Computed values

Q: What does PET-MAD-S 1.6 (machine-learned potential) give for purple plague (AuAl2) [Fm-3m]?
A: The bulk modulus is 102 GPa.

Task: estimate the PET-OMat-S (machine-learned potential) result for In4PAs2Sb [Amm2, #38].
Answer: bulk modulus 46 GPa

Q: What does PET-OMat-S (machine-learned potential) give for SnHg2SeTe2 [P-3m1, #164]?
A: The bulk modulus is 43 GPa.

When HfC (B1 NaCl, Fm-3m) is measured, the bulk modulus is 242 GPa (298 K).
Q: What does PET-OMat-S (machine-learned potential) give for zincblende HfC?
A: The bulk modulus is 154 GPa.

Q: What does PET-OMat-S (machine-learned potential) give for the Co-Pd-Fe compound CoPd3Fe2 [Amm2, #38]?
A: The bulk modulus is 142 GPa.

In the lab, NaMgF3 (Cmcm) shows a bulk modulus of 54 GPa (powder, high-pressure XRD equation of state extrapolated to zero pressure).
Q: What does DFT (r2SCAN) give for CaIrO3-type NaMgF3 (started as Cmc21)?
A: The bulk modulus is 72 GPa.

Q: What does DFT (r2SCAN) give for the barium zirconium sulfide BaZrS3 [Pnma, #62] (on the lattice of BaZrSe3)?
A: The bulk modulus is 28 GPa.

Task: estimate the DFT (PBEsol) result for GaAlPSb [P3m1, #156].
Answer: bulk modulus 62 GPa

Task: estimate the DFT (r2SCAN) result for ThSbS [P4/nmm, #129].
Answer: bulk modulus 89 GPa

Q: What does PET-OMat-S (machine-learned potential) give for the Fe-Co-Mn compound Fe4CoMn [Pm, #6]?
A: The bulk modulus is 162 GPa.

Task: estimate the revPBE+D3 result for Al5P4Bi [I-4, #82].
Answer: bulk modulus 77 GPa

Task: estimate the EAM (force field) result for the Fe-Co-Cu compound Fe2CoCu [Cmmm, #65].
Answer: bulk modulus 131 GPa